When Ga2In2As3Sb (space group P3m1, no. 156) (uniaxially strained by +1.6% along [1-100]) is calculated with r2SCAN, the average volume per atom is 27 Å³/atom.
We ran revTPSS on cobalt monoboride (CoB) (space group Cmcm, no. 63) and found that its average volume per atom is 8 Å³/atom. In experiments on CoB (Pnma), the volume is 7.86 Å³/atom (diffraction).
When La2ScCu (space group P4mm) is calculated with PET-OMat-S (machine-learned potential), the average volume per atom is 27 Å³/atom.
When Pt2TiSe6 (space group P-3m1, no. 164) (at 8 GPa) is calculated with GFN1-xTB (tight binding), the average volume per atom is 17 Å³/atom.
When Mg2Zr2Hg (space group I4/mmm) is calculated with PBEsol, the average volume per atom is 21 Å³/atom.
We ran PET-MAD-S 1.6 (machine-learned potential) on BeAgAs (space group P6_3/mmc, no. 194) and found that its average volume per atom is 17 Å³/atom.
We ran MACE-MPA-0 (machine-learned potential) on Mg2Ca2Sr2SbAsP2 (space group Cm, no. 8) and found that its average volume per atom is 27 Å³/atom.
When CuPt-ordered GaAlAs2 (space group R3m) (at 2 GPa) is calculated with GFN1-xTB (tight binding), the average volume per atom is 22 Å³/atom.
We ran PBEsol on Zr2HfN2 (space group Immm, no. 71) and found that its average volume per atom is 14 Å³/atom.
When Cd2BaSb (space group P4mm, no. 99) is calculated with AM05, the average volume per atom is 32 Å³/atom.
We ran PBEsol on barium zinc oxysulfide (BaZnOS) (space group Cmcm, no. 63) and found that its average volume per atom is 19 Å³/atom. In the lab, it shows a volume of 19.47 Å³/atom (240 K, diffraction).
When In2Si2S3O3 (space group P1) (+1% uniaxial strain along [001]) is calculated with PET-MAD-S 1.6 (machine-learned potential), the average volume per atom is 17 Å³/atom.